Calculated properties

Q: What does GLLB-SC give for MgCdSeTe in #160?
A: The computed band-gap energy is 2.21 eV.

Task: estimate the HISS+SOC result for barium calcium silver oxide (BaCa₂Ag₃O₆) in #12.
Answer: computed band-gap energy 0.00 eV

Task: estimate the vdW-DF result for AlSc2CSn in P4/mmm.
Answer: computed band-gap energy 0.00 eV

Q: What does DFT-r2SCAN give for Si7GeSn6 in Imm2 (at 2 GPa)?
A: The computed band-gap energy is 0.00 eV.

Task: estimate the DFT-PBEsol result for intermetallic YNiAl₃ in #62 (uniaxial [010] strain of -0.75%).
Answer: computed band-gap energy 0.00 eV

Task: estimate the DFT-r2SCAN result for Cd6MgZnS6Se2 in Fmm2 (+3.6% biaxial strain in the (010) plane).
Answer: computed band-gap energy 1.22 eV

Task: estimate the TM result for magnesium cadmium zinc sulfide (MgCd₆ZnS₈) in #111 (pressurized to 2 GPa).
Answer: computed band-gap energy 1.62 eV

Q: What does DFT-PBEsol give for V2Cu3Ni3 in Pmmm (+2.4% uniaxial strain along [010])?
A: The computed band-gap energy is 0.00 eV.

Q: What does DFT-HSE06 give for paramontroseite vanadium(IV) oxide ((010) in-plane biaxial strain of -2.4%) (remark: doubtful)?
A: The computed band-gap energy is 0.76 eV.
In experiments on unstrained VO2 (monoclinic, P21/c), the optical gap is 0.62 eV (semiconducting phase, just below the 340 K transition, optical measurements).

Task: estimate the PBEsol+DMFT result for intermetallic Co₂Pt₂NiAl in #12 (uniaxial [001] strain of -3%).
Answer: computed band-gap energy 0.00 eV

Task: estimate the vdW-DF2 result for RbKCl2F12 in R-3 (-1% biaxial strain in the (11-20) plane).
Answer: computed band-gap energy 3.34 eV

Task: estimate the DFT-PBEsol result for intermetallic Mo₂Ni in #140.
Answer: computed band-gap energy 0.00 eV

Q: What does DFT-HSE06 give for WRhNiAg in P4mm?
A: The computed band-gap energy is 0.00 eV.

Task: estimate the DFT-r2SCAN result for intermetallic YCo₂Zn in #51.
Answer: computed band-gap energy 0.00 eV

Q: What does DFT-HSE06 give for barium lutetium sulfide (Ba₃Lu₂S₆) in #139?
A: The computed band-gap energy is 2.45 eV.

Q: What does HSEsol give for titanium iron aluminum oxide (TiFe₂AlO₆) in #123?
A: The computed band-gap energy is 0.00 eV.

Q: What does DFT-HSE06 give for intermetallic RuCuAl₃ in #107?
A: The computed band-gap energy is 0.00 eV.

Q: What does DFT-HSE06 give for Pb₅HgSSe₅ in #146?
A: The computed band-gap energy is 1.07 eV.

Q: What does DFT (LDA) give for TiNiGe half-Heusler (uniaxial [111] strain of +1.6%)?
A: The computed band-gap energy is 0.64 eV.

Task: estimate the PBEsol+DMFT result for Cr₂GeN in #194.
Answer: computed band-gap energy 0.00 eV

Q: What does DFT-r2SCAN give for HfZr3Sb2P2 in P3m1 (-0.5% biaxial strain in the (10-10) plane)?
A: The computed band-gap energy is 0.00 eV.

Q: What does B1WC give for SnAs4Se7 in P-3m1 (+2.4% uniaxial strain along [11-20]) (remark: doubtful)?
A: The computed band-gap energy is 0.64 eV.

Q: What does sX-LDA give for Na4Al4As3P in P1?
A: The computed band-gap energy is 0.59 eV.

Task: estimate the GW (G0W0@r2SCAN) result for KBaP in F-43m.
Answer: computed band-gap energy 2.00 eV

Q: What does rev-vdW-DF2 give for demicheleite-(Br) (bismuth thiobromide) in #62?
A: The computed band-gap energy is 1.86 eV.
Experimentally, BiSBr (Pnma) has a band gap of 1.95 eV (experimental value quoted from Springer Materials).

Q: What does HSE12 give for AuBiOSe in #129 (lattice fixed to that of AgBiOSe)?
A: The computed band-gap energy is 0.76 eV.

Task: estimate the rev-vdW-DF2 result for C₁₀H₁₀I₂N₂Pd in #12.
Answer: computed band-gap energy 1.62 eV

Q: What does DFT-PBEsol give for Sn3SeTe2 in I4/mmm (on the lattice of Ge3SeTe2)?
A: The computed band-gap energy is 0.00 eV.

Q: What does HSE06+D3(BJ) give for ZnAl₂GeO₆ in #164?
A: The computed band-gap energy is 0.21 eV.

Q: What does DFT-HSE06 give for scandium tantalum niobium oxide (Sc₂TaNbO₈) in #30 ((001) in-plane biaxial strain of +2.4%)?
A: The computed band-gap energy is 4.36 eV.

Task: estimate the DFT-PBEsol result for orthorhombic dinickel silicide (-2.25% biaxial strain parallel to (100), zero out-of-plane strain).
Answer: computed band-gap energy 0.00 eV
In experiments on unstrained Ni2Si (Pnma), the band gap is 0 eV (metallic, no gap).

Q: What does DFT (LDA) give for ZnSc₂GeN₄ in #121?
A: The computed band-gap energy is 2.12 eV.